compound; space group; system; method; remark; calculated energy band gap [eV]; experiment
MgHg4S5; I-4; -3% uniaxial strain along [110]; DFT (PBEsol); doubtful: the gap is so narrow that the bands may be crossed or inverted; 0.1; -
ordered Mg0.5Zn0.5Si0.5Ge0.5O3; R3; -; HSE06@PBE; -; 5.2; -
Ti-Nb-Ru-Al compound TiNbRu4Al2; P4/mmm; under biaxial strain of -2% in the (001) plane; WC; -; 0.0; -
barium titanium tin oxide (Ba2TiSnO6); Amm2; uniaxial [100] strain of +2.4%; hybrid DFT (HSE06); -; 3.6; -
Mg3PAs; Pmm2; (010)-plane biaxial strain: +3%, cell clamped out of plane; DFT (LDA); -; 1.0; -
PtPdSe4; P21/c; +3% biaxial strain in the (001) plane; rev-vdW-DF2; -; 0.0; -
cesium bismuth tantalum chloride (Cs4BiTaCl12); R-3m; under biaxial strain of +1% in the (0001) plane; r²SCAN+D3(BJ)-ATM; -; 1.1; -
AlIn4BN6; P3m1; under 16 GPa; HSE06@PBE; -; 1.2; -
T-yttrium tantalate; -; -; hybrid DFT (HSE06); -; 5.9; YTaO4 (phase not stated): optical gap = 5.1 eV (undoped, absorption and luminescence spectra)
ScGaN2; P-4m2; -; DFT (PBEsol); -; 1.9; -
ordered Sn0.5Ge0.5O; Cmc21; -; HSE06@PBE; -; 2.3; -
demicheleite-(Cl) (bismuth sulfochloride); Pnma; -; PBE0@PBE; -; 3.2; band gap = 1.89 eV (experimental value quoted from Springer Materials)
barium aluminum arsenide (Ba3AlAs3); Cmce; shear strain of +2.25% between the [010] and [001] directions; HSE06@PBE; -; 1.3; -
TlGeI3; Cmcm; -; HSE06@PBE; -; 2.3; -
silica; Pccn; (100)-plane biaxial strain: +3%, cell clamped out of plane; HSE06@PBE; -; 7.2; unstrained SiO2 (phase not stated): band gap = 8.6 eV (bulk)
Cs2PbO3; Cmcm; +2% biaxial strain in the (001) plane; HSE06@PBE; -; 2.8; -